monoclinic UO5Se (P21/m) by r2SCAN+rVV10 → formation enthalpy -2.2 eV/atom; vs measured: formation enthalpy = -1520 kJ/mol (298.15 K, National Bureau of Standards evaluation of thermochemical measurements)